Calculated properties

| crystal | symmetry | system | experiment | functional | remark | result |
|---|---|---|---|---|---|---|
| CsInO2 | P63/mmc | - | - | GGA-PBEsol | - | electron effective mass m* 0.28 mₑ |
| GaAlO$_{3}$ | Cm, monoclinic | - | GaAlO3 (alloy, R-3c): band gap 6.45 eV (film, XPS energy-loss onset) | HSE06@PBE | - | computed bandgap energy 5.06 eV |
| hexagonal perovskite cesium magnesium trichloride | - | (0001) biaxial strain, ε$_{∥}$ = -4.5%, ε$_{⊥}$ = 0 | - | PET-OMAD-S (machine-learned potential) | without LO-TO splitting | highest optical phonon frequency at Γ 392 cm^-1 |
| h-BN | P63/mmc | +3% biaxial strain in the (0001) plane, other dimensions held | BN (hexagonal (layered), P63/mmc): smallest direct gap 6.42 eV (film, 300 K, photocurrent excitation spectroscopy) | GW (G₀W₀@PBE) | - | computed smallest direct gap 4.764 eV |
| boron phosphide | - | atomically thin sheet | - | GGA-PBEsol | - | electron affinity χ 4.30 eV |
| CoPt | Pm-3m, cubic | - | CoPt (P4/mmm): ordered moment 1.7 μB (for Co, on a powder) | r²SCAN+rVV10 | - | average DOS within approximately ±0.2 eV of the Fermi level 0.772 states/eV per atom; ⟨v$_{F}$⟩ 4.578 10⁵ m/s; spin polarization near the Fermi level -77.30 %; highest spin moment of any atom 2.196 Bohr magnetons |
| GaAlN2 | P3m1 | - | - | LDA | - | electron effective mass m* 0.27 mₑ |
| AuPSn2O6 | Pmm2 | - | - | MACE-MPA-0 (machine-learned potential) | without LO-TO splitting | highest optical phonon frequency at Γ 696 cm^-1 |
| ZrGeO4 | I-4m2 | at 6 GPa | ZrGeO4 (I41/a) at ambient pressure: volume 10.41 Å³/atom (diffraction) | PET-OMat-S (machine-learned potential) | - | V/N 12.4 Å3/atom |
| LuNi$_{2}$Ge$_{2}$ | I4/mmm, tetragonal | - | - | GGA-PBE | - | V/N 15.9 Å3/atom |
| Ge3Si3N8 | C2 | - | - | PET-OMAD-S (machine-learned potential) | - | formation energy from the elements -0.66 eV atom⁻¹ |
| anhydrite (calcium sulphate) | - | - | - | GGA-PBEsol | - | computed bandgap energy 6.06 eV |
| ZnSn2O3 | - | sheet | - | GGA-PBE | - | orientationally averaged effective hole mass (harmonic average) 4.925 mₑ |
| BST50 | Amm2, orthorhombic | [010]–[001] shear strain: +2.4% | - | GGA-PBE | doubtful | orientationally averaged effective hole mass (harmonic average) 1.248 mₑ |
| ZrTi$_{3}$O$_{8}$ | Cmmm, orthorhombic | - | - | LDA | - | lattice parameter along the a axis 6.494 angstrom; unit-cell parameter b 6.549 angstrom; c lattice constant 6.003 angstrom; volumetric mass density 4.720 g/cm³; average distance from each atom to its closest neighbor 1.945 angstrom |
| Sr$_{2}$BiTaO$_{6}$ | Amm2, orthorhombic | +1% biaxial strain parallel to (010) | - | GGA-PBEsol | - | V/N 16.6 Å3/atom |